## Mg₃Y₂As₄ (space group P4̄3m, no. 215), -0.75% biaxial strain in the (001) plane
DFT (PBE) results
cell volume per atom: 29.1 A^3/atom

## rutile TiO₂, +3.6% biaxial strain in the (001) plane
Buckingham (force field) results
cell volume per atom: 10.6 A^3/atom
experiment: unstrained TiO2 (P42/mnm): volume = 10.39 Å³/atom (300 K, diffraction)

## rock-salt TiN (space group Fm3̄m, no. 225)
DFT-LDA results
cell volume per atom: 9.1 A^3/atom
experiment: volume = 9.51 Å³/atom (diffraction)

## cubic SrTiO₃, -0.5% uniaxial strain along [001]
PET-OMat-S (machine-learned potential) results
cell volume per atom: 12.2 A^3/atom
experiment: unstrained SrTiO3 (Pm-3m): volume = 11.91 Å³/atom (diffraction)

## NbCoAl2 (space group I-4m2)
DFT (PBEsol) results
cell volume per atom: 14.2 A^3/atom

## InGaAlAs3 (space group Cm)
MACE-MPA-0 (machine-learned potential) results
cell volume per atom: 25.5 A^3/atom

## LiTaO3 (space group P4/mbm)
MACE-MPA-0 (machine-learned potential) results
cell volume per atom: 11.7 A^3/atom
experiment: LiTaO3 (R3c): volume = 10.57 Å³/atom (293 K, diffraction)

## Y₂AgGa (space group P4/mmm, no. 123), at 3 GPa
DFT (PBE) results
cell volume per atom: 22.7 A^3/atom

## HfMo2N3 (space group P-6m2), +2.4% biaxial strain in the (0001) plane
DFT (PBEsol) results
cell volume per atom: 10.7 A^3/atom

## TaNbO5 (space group Pmc21), -1.5% biaxial strain in the (001) plane
DFT (PBEsol) results
cell volume per atom: 16.8 A^3/atom

## ordered InP₀.₅Sb₀.₅ (space group R3m, no. 160), +1.6% biaxial strain in the (11-20) plane
DFT (PBEsol) results
cell volume per atom: 30.5 A^3/atom

## MgSiAs2 (space group R-3m), +2% biaxial strain in the (0001) plane
DFT (PBE) results
cell volume per atom: 19.8 A^3/atom

## MnPtSb (space group F4̄3m, no. 216)
r2SCAN meta-GGA results
cell volume per atom: 20.0 A^3/atom
experiment: volume = 19.86 Å³/atom (diffraction)

## orthorhombic tridymite (SiO₂) (space group C222₁, no. 20), -2% biaxial strain in the (001) plane
BKS (force field) results
cell volume per atom: 14.2 A^3/atom
experiment: unstrained SiO2 (C2221): volume = 15.08 Å³/atom (diffraction)

## TiTa₂NbN₄ (space group P2/m, no. 10), at 6 GPa
DFT (PBEsol) results
cell volume per atom: 10.1 A^3/atom

## MnZnTe₂ (space group P4̄m2, no. 115), -1.5% biaxial strain in the (001) plane
DFT (PBEsol) results
cell volume per atom: 28.1 A^3/atom